Na3LiBe2F8 (C2/m) by r2SCAN meta-GGA -> volume 10.8 Å³/atom
rhombohedral NdNiAl4Ge2 (R-3m) by r2SCAN meta-GGA -> volume 19.0 Å³/atom
hexagonal NdZn4Ge (P-6m2) by r2SCAN meta-GGA -> volume 18.0 Å³/atom
orthorhombic K2BC3F (Pmm2) by HSE06 hybrid DFT -> volume 13.9 Å³/atom
cubic LuB12 (Fm-3m) by r2SCAN meta-GGA -> volume 7.9 Å³/atom
trigonal PaRuSiP7 (P-3) by r2SCAN meta-GGA -> volume 18.1 Å³/atom
GaGe4As (P3m1) by r2SCAN meta-GGA -> volume 22.9 Å³/atom
6R-CaSi2 by r2SCAN+rVV10 -> volume 21.7 Å³/atom [measured: CaSi2 (P-3m1): volume 22.25 Å³/atom (diffraction)]
tetragonal AgZnBeAlSe4 (I-4) by HSE06 hybrid DFT -> volume 22.1 Å³/atom
monoclinic AlSi2ON3 (P21/m) by r2SCAN meta-GGA -> volume 10.8 Å³/atom
orthorhombic MgZr2N3 (Immm) by r2SCAN meta-GGA -> volume 11.6 Å³/atom
monoclinic Ca2MgMoO6 (P21/c) by r2SCAN+U -> volume 11.5 Å³/atom
CsK8Br (P4/nmm) by optB86b-vdW -> volume 65.9 Å³/atom
Cs2KNi3RhTe6 (R-3m) by r2SCAN+rVV10 -> volume 30.3 Å³/atom
trigonal Ag3Ga2Al4 (P-3m1) by r2SCAN meta-GGA -> volume 16.6 Å³/atom
rhombohedral La3Mg2N4 (R-3m) by DFT (PBEsol) -> volume 15.9 Å³/atom
NaSbN2 (R3m) by rev-vdW-DF2 -> volume 13.0 Å³/atom
Mg5ZrTa2N8 (P1) by r2SCAN meta-GGA -> volume 10.7 Å³/atom
α-Ta by r2SCAN meta-GGA -> volume 18.1 Å³/atom [measured: volume 18.01 Å³/atom (diffraction)]
tetragonal LiSH (P4/nmm) by vdW-DF-cx -> volume 16.6 Å³/atom [measured: LiSH (Ama2): volume 15.90 Å³/atom (diffraction)]
trigonal Hg2W3MoSe6S2 (P-3m1) by r2SCAN+rVV10 -> volume 21.2 Å³/atom
Gd3YO6 (Ia-3) by r2SCAN meta-GGA -> volume 15.5 Å³/atom
hexagonal HgTaS2 (P-6m2) by r2SCAN+rVV10 -> volume 21.5 Å³/atom
orthorhombic Ni2(SeO3)F2 (Pnma) by r2SCAN+U -> volume 11.7 Å³/atom